Calculated properties

[DFT-HSE06] Ge3Si [P3m1]: theoretical largest gap near EF = 0.708 eV, theoretical highest occupied to lowest unoccupied eigenvalue gap = 0.708 eV
[DFT (LDA)] Li₃Cd [#225], (110) slab, d_slab = 11.6 Å: surface energy = 0.85 J m-2
[DFT-PBEsol] BeGeAs₂ [#160]: formation energy = -0.11 eV atom⁻¹
[DFT-r2SCAN] Sb₂Te₃ [#166], free-standing 2D crystal, 1 layer thick: theoretical direct band gap = 0.927 eV
[MACE-MPA-0+D3(BJ) (machine-learned potential)] delafossite CuInO₂ [#166], (10-10) slab, d_slab = 5.7 Å: surface energy = 1.40 J m-2
[DFT-PBE] Y₂AsPO₈ [#119]: direction-averaged hole mass mh (harmonic mean) = 3.750 m0, VRH shear modulus G = 55.02 GPa, polycrystalline Young's modulus (Hill) = 144.1 GPa, highest zone-center phonon frequency of the computed cell = 986.1 1/cm, mixing enthalpy with respect to I41/amd YAsO₄ and I41/amd YPO₄ = 6.32 meV per atom, Hill-averaged Poisson ratio = 0.310
[revPBE] corundum-type In₂O₃ [#167], (0001) slab, d_slab = 12.1 Å (remark: doubtful: it includes the strain energy of another functional's geometry): surface energy = 0.99 J m-2
[DFT-PBE] GeSi4C [Cm], (010) surface, 5.4 Å film: IP = 4.95 eV
[AM05] NiPdPt₄Ge₃ [#6]: density of states N(E) averaged over approximately EF ± 0.4 eV = 0.288 states/eV per atom
[DFT-PBEsol] TiOTe [#156], Bi incorporated on the Ti sublattice, 1/9 substitution: unit-cell parameter a = 3.351 Å, lattice parameter c = 5.832 Å, doped-site bond distance d_avg, averaged over the 3 nearest neighbours = 2.551 Å, change in average atomic volume = 1.589 %
[DFT-PBEsol] MnCoSn₂O₆ [#146] (remark: not the ground state): largest atomic spin magnetic moment = 4.312 μ_B, mixing enthalpy with respect to R32 CoSnO₃ and R32 MnSnO₃ = 6.529 meV per atom
[DFT-r2SCAN] AgInSn [Amm2] (remark: doubtful: it includes the strain energy of another functional's geometry): formation energy = 0.06 eV atom⁻¹
[DFT-PBE] MnFeNi₂ [#47], (110) slab, d_slab = 6.3 Å: WF = 4.59 eV
[MACE-MPA-0 (machine-learned potential)] B2 CsCl, Se incorporated on the Cl sublattice, 1/16 substitution: energy of substitution = 3.01 eV
[DFT-PBEsol] Ga₆P₅As [#5], (100) slab, d_slab = 17.6 Å: IP = 5.24 eV
[DFT-HSE06] Sb4SeS2Te3 [Cm] (remark: doubtful: the step to a band edge, which was taken from another method's bands, may not hold here): theoretical band gap Eg = 0.00 eV
[DFT-PBEsol] K₃NaTeSeO₆ [#143]: vL (polycrystal) = 3.612 km s⁻¹, polycrystalline shear wave velocity = 1.952 km s⁻¹, θD^el = 249.0 K
[optB88-vdW] ordered Hf₀.₅Ti₀.₅Si [#11], neutral vacant Ti site, supercell size: 32 atoms, reference: pure elements (remark: doubtful: it includes the strain energy of another functional's geometry): defect formation enthalpy ΔHf = 3.04 eV
[DFT-PBEsol] MnFe₂Al [#139], Cu incorporated on the Mn sublattice, 1/8 substitution (remark: doubtful: the moment doesn't fit the electron count, so bands are partly filled on this k-mesh): theoretical highest occupied to lowest unoccupied eigenvalue gap = 0.000 eV
[DFT-PBEsol] MnBi [P63/mmc], (10-10) surface, 11.0 Å film: magnetic moment per atom = 1.72 Bohr magnetons per atom
[DFT (LDA)] SnPtS4 [C2/m], sheet, 2 layers: EA = 5.12 eV
[BLYP+D3] ZnAs [Pbca]: volume per atom = 20.4 Å^3/atom [experiment: volume = 19.46 Å³/atom (100 K, diffraction)]
[PET-MAD-S 1.6 (machine-learned potential)] InSb₃Te₆, Bi incorporated on the Te sublattice (site 5 of 6) in a sheet, 1/12 substitution: energy of substitution = 0.50 eV
[DFT-PBEsol] ThPdSn [#216], (110) slab, d_slab = 11.9 Å: WF = 3.52 eV
[DFT-PBEsol] Sc5Al3N8 [C2/m], neutral Al vacancy (site 2 of 2), 32-atom cell (remark: doubtful: the moment doesn't fit the electron count, so bands are partly filled on this k-mesh): net spin magnetisation per cell = 0.613 μ_B, largest atomic spin magnetic moment = 0.067 μ_B
[PET-OMAD-S (machine-learned potential)] MoOSe [#198], neutral vacant Se site, supercell size: 24 atoms, reference: pure elements: defect formation enthalpy ΔHf = 1.44 eV
[HSE06@PBE] LiGaS2 [P-3m1], (10-10) surface, 18.3 Å film: theoretical direct band gap = 2.373 eV [experiment: bulk LiGaS2 (orthorhombic Pna21): band gap = 4.15 eV (single crystal, optical absorption)]
[SevenNet-l3i5 (machine-learned potential)] Na₂HPO₄ [#4], F incorporated on the O sublattice (site 4 of 4), 1/16 substitution: energy of substitution = 0.95 eV
[revPBE] rock-salt SnP [Fm-3m], neutral Sn vacancy, 32-atom cell, P-rich (remark: doubtful: it includes the strain energy of another functional's geometry): defect formation enthalpy ΔHf = 1.27 eV
[DFT-PBEsol] CaSrF4 [R-3m], (11-20) surface, 5.9 Å film: average nearest-neighbour interatomic distance = 2.327 Å, slab thickness between the outermost nuclei = 4.036 Å, shortest interatomic distance = 2.252 Å
[DFT-PBE] MnPd₄Zn [#11] (remark: not the ground state): volume per atom = 15.0 Å^3/atom
[MACE-MPA-0 (machine-learned potential)] ordered Zn₀.₂₅Hg₀.₇₅Te [#215]: bulk modulus B0 = 36 GPa